- Nb3TaCN3 (space group Pmm2): PET-OMat-S (machine-learned potential) (remark: without LO-TO splitting) top zone-centre optical mode 648 1/cm
- B3 AlSb, biaxial ε∥ = +2%, (111) plane: GGA-PBEsol (remark: without LO-TO splitting) top zone-centre optical mode 307 1/cm [lab value: unstrained AlSb (F-43m): highest zone-centre phonon 319 cm⁻¹ (infrared reststrahlen reflectivity)]
- Mn2HgGe (space group Pmmm): PET-OMat-S (machine-learned potential) (remark: without LO-TO splitting) top zone-centre optical mode 219 1/cm
- rock-salt ScN, [110], [001] shear strain component = +2.25%: r²SCAN (remark: without LO-TO splitting) top zone-centre optical mode 307 1/cm [lab value: ScN (Fm-3m): highest zone-centre phonon 340.7 cm⁻¹ (film, spectroscopic ellipsometry)]
- wurtzite GaSb (space group P6_3mc): GGA-PBE (remark: without LO-TO splitting) top zone-centre optical mode 213 1/cm [lab value: GaSb (zinc blende, F-43m): highest zone-centre phonon 225.6 cm⁻¹ (Raman scattering)]
- zinc-blende TiC (space group F-43m): GGA-PBEsol (remark: without LO-TO splitting) top zone-centre optical mode 561 1/cm
- ZrNb2 (space group Fd-3m): GGA-PBEsol (remark: without LO-TO splitting) top zone-centre optical mode 287 1/cm
- Ni3Zn3GaBi (space group Amm2): PET-OMat-S (machine-learned potential) (remark: without LO-TO splitting) top zone-centre optical mode 239 1/cm
- Al3As2Sb (space group Imm2), biaxial ε∥ = -2%, (001) plane: GGA-PBEsol (remark: without LO-TO splitting) top zone-centre optical mode 359 1/cm
- α-SnO: r2SCAN+rVV10 (remark: without LO-TO splitting) top zone-centre optical mode 481 1/cm
- MgBi2TiO6 (space group R-3): GGA-PBEsol (remark: without LO-TO splitting) top zone-centre optical mode 686 1/cm
- SiC (space group P6_3/mmc): LDA (remark: without LO-TO splitting) top zone-centre optical mode 778 1/cm [lab value: SiC (3-layer polytype, F-43m): highest zone-centre phonon 795 cm⁻¹ (Raman)]
- PtCdSi (space group F-43m): SevenNet-l3i5 (machine-learned potential) (remark: without LO-TO splitting) top zone-centre optical mode 170 1/cm
- Cd3SSeTe (space group I4mm): PET-OMat-S (machine-learned potential) (remark: without LO-TO splitting) top zone-centre optical mode 223 1/cm
- Cd2AsBr (space group P3m1): PBE+D3(BJ) (remark: without LO-TO splitting) top zone-centre optical mode 197 1/cm
- Sb3Se2S (space group P-3m1): PET-MAD-S 1.6 (machine-learned potential) (remark: without LO-TO splitting) top zone-centre optical mode 197 1/cm
- In3P2Sb (space group I-4m2), P = 1.5 GPa: SevenNet-l3i5 (machine-learned potential) (remark: without LO-TO splitting) top zone-centre optical mode 324 1/cm [lab value: In3P2Sb (alloy, F-43m): highest zone-centre phonon 295 cm⁻¹ (film, room-temperature Raman scattering)]
- ordered Mg0.5Cd0.25Zn0.25O (space group R-3m): RPBE (remark: without LO-TO splitting) top zone-centre optical mode 575 1/cm
- ordered In0.375Ga0.625Te0.125Se0.875 (space group Cm): MACE-MPA-0+D3(BJ) (machine-learned potential) (remark: without LO-TO splitting) top zone-centre optical mode 283 1/cm
- Pt7Rh (space group P4/mmm): GFN1-xTB (tight binding) (remark: without LO-TO splitting) top zone-centre optical mode 157 1/cm
- Ta2CSi (space group Pmm2): PET-MAD-S 1.6 (machine-learned potential) (remark: without LO-TO splitting) top zone-centre optical mode 549 1/cm
- AlSi3 (space group P-6m2): GGA-PBE (remark: without LO-TO splitting) top zone-centre optical mode 289 1/cm
- ordered Ba0.5Ca0.5HfO3 (space group Amm2): GGA-PBEsol (remark: without LO-TO splitting) top zone-centre optical mode 787 1/cm
- Na2CoHfO4 (space group C2/m): PET-OMat-S (machine-learned potential) (remark: without LO-TO splitting) top zone-centre optical mode 591 1/cm